Calculated properties

With r²SCAN, we obtain for C4H7I2NS2 [Cc] (+1.6% uniaxial strain along [010]) a calculated minimum direct energy gap of 2.537 eV.
Calculations on Mo3Co4Ni5 [P4/mmm] with LAK yield a D(E) averaged from about 0.4 eV below to about 0.4 eV above EF of 1.256 states/eV per atom.
Calculations on Cd3S2Te2Zn [R3m] (+1% biaxial strain in the (0001) plane) with HSE06 yield an atomic volume of 29 Å³/atom.
With MACE-MPA-0 (machine-learned potential), we obtain for MnAu4In3 [I4/mmm] a ΔEf of -0.1 eV per atom.
With GGA-PBEsol, we obtain for Bi2OSr4 [I4mm] a ΔEf of -1.5 eV per atom.
With MACE-MPA-0 (machine-learned potential), we obtain for GaNiSc2 [P4/mmm] an atomic volume of 17 Å³/atom.
With mBJ, we obtain for Li8TeSe3O16 [P2] an E_onset (α = 10 μm⁻¹) of 4.869 eV, a reflectivity R(λ = 589 nm) of 7.092 %, a RI at 589 nm of 1.726, an optical extinction coefficient at a wavelength of 589 nm of 0.000, a RI at 193 nm of 1.664 and an optical extinction coefficient at a wavelength of 193 nm of 0.264.
Calculations on GeO7Sr3Ti [I4mm] with MACE-MPA-0+D3(BJ) (machine-learned potential) yield an atomic volume of 13 Å³/atom.
Calculations on Ge2Pt3Si2Zr [Pm] (on the lattice of ZrNi3Ge2Si2) with HSE06 yield a calculated energy band gap of 0.0 eV.
With r²SCAN, we obtain for N2TeZr2 [Immm] (+2% biaxial strain in the (001) plane) an atomic volume of 20 Å³/atom.
With HSE06, we obtain for Ga3MnNi2 [P4/mmm] (remark: not the ground state) an atomic volume of 13 Å³/atom.
Calculations on CSiTiW [R3m] (-1.2% biaxial strain in the (0001) plane) with MGGAC yield a D(E) averaged from about 0.2 eV below to about 0.2 eV above EF of 0.729 states/eV per atom and an average band velocity magnitude at EF of 3.976 10⁵ m/s.
As measured, B2Ta (P6/mmm) has a density of 12.58 g/cm³ and a = 3.078 Å (hexagonal). Calculations on AlB2-type B2Ta with GGA-PBEsol yield a ρ of 12.42 g/cc, a mean nearest-neighbour distance of 1.995 Å, an a of 3.084 Å, a cell length c of 3.288 Å and a ⟨d⟩ from the Ta site to its 12 NNs of 2.424 Å.
With r²SCAN, we obtain for O4UY [P4/mmm] (+0.8% biaxial strain in the (001) plane) a maximum site-projected spin moment of 0.969 Bohr magnetons, an energy difference ΔE with respect to the unstrained lattice of 2.471 meV/atom and an average in-plane stress (tensile positive) of 3.869 GPa.
Calculations on Al3As2In4P5 [R3m] with BLYP+D3 (remark: doubtful: it includes the strain energy of another functional's geometry) yield a ΔEf of -0.5 eV per atom.
Calculations on Hf3Mn2Pd [P4/mmm] (-1% biaxial strain in the (110) plane) with SevenNet-0 (machine-learned potential) yield an atomic volume of 16 Å³/atom.
With LDA, we obtain for GeInP [P3m1] a D(E) averaged from about 0.2 eV below to about 0.2 eV above EF of 0.314 states/eV per atom and an average band velocity magnitude at EF of 9.600 10⁵ m/s.
With HSE06, we obtain for Ca2O3Pb [P-3m1] (remark: doubtful) an electron effective mass m* of 0.95 m₀.
Calculations on F6Sr2Zn [I4/mmm] with sX-LDA yield a calculated energy band gap of 7.4 eV.
Calculations on Ba2Li6In [P-3m1] with PET-OMat-S (machine-learned potential) yield a bulk elastic modulus of 15 GPa.
In experiments on S3Sb2 (Pnma), a = 11.305, b = 3.836, c = 11.223 Å (225 K, diffraction, on the paper's own axes) and the density is 4.6 g/cm³ (293 K). With r²SCAN+D3(BJ), we obtain for stibnite S3Sb2 an a of 11.44 Å, a b of 3.835 Å, a cell length c of 11.15 Å, a ρ of 4.612 g/cc, a mean nearest-neighbour distance of 2.507 Å and a shortest Sb–neighbor distance in the first coordination shell of 2.468 Å.
With r²SCAN+D3(BJ), we obtain for AmNTe [P4/nmm] a D(E) averaged from about 0.2 eV below to about 0.2 eV above EF of 0.813 states/eV per atom, a spin polarization ratio near the Fermi energy of 29.13 % and a maximum site-projected spin moment of 4.967 Bohr magnetons.
With TASK, we obtain for NaAu3ZrSe2S2 [Cmm2] an electron effective mass m* of 0.17 m₀.
Calculations on Ag2CO3 [P2_1/m] (+1.5% uniaxial strain along [100], other dimensions held) with LAK (remark: doubtful) yield an orientationally averaged effective hole mass (harmonic average) of 1.291 m₀.